crystal; symmetry; system; method; cell volume per atom [Å3/atom]; lab value
bismuth oxyselenide (Bi2O2Se); No. 139; -; PBE0; 18.4; volume = 18.49 Å³/atom (diffraction)
Rb2CdZnP2; No. 187; -; PBEsol; 27.6; -
cadmium oxide (CdO); No. 156; -; PET-MAD-S 1.6 (machine-learned potential); 16.2; CdO (Fm-3m): volume = 12.94 Å³/atom (diffraction)
BaSrPdGa; No. 160; -; r2SCAN; 36.7; -
BaMnWO6; No. 149; +1% uniaxial strain along [11-20]; CHGNet 0.3.0 (machine-learned potential); 15.2; -
ordered Sn0.2Si0.4Ge0.4; No. 8; at 1 GPa; r2SCAN; 23.5; -
chalcopyrite ZnSiAs2; I-42d; -; r2SCAN; 21.5; -
Ta2CoAl3; No. 166; +1% uniaxial strain along [11-20]; HSE06; 14.5; -
KRbAg2O4; No. 38; -; AM05; 20.3; -
Hf3InN; No. 221; -; r2SCAN; 17.7; -
Cu4Zn2Sn2Se7S; No. 1; at 3 GPa; PET-MAD-S 1.6 (machine-learned potential); 21.8; -
Re3S2SeTe3; No. 8; at 6 GPa; r2SCAN+D3(BJ)-ATM; 19.8; -